Calculated properties

α-quartz SiO2 in P3221, trigonal | mBJ | calculated minimum vertical band gap 8.630 eV [experimental value: SiO2 (P42/mnm): optical gap = 8.75 eV (single crystal, 290 K, optical absorption threshold)]
marcasite-type OsAs2 | PET-MAD-S 1.6 (machine-learned potential) | B0 162 GPa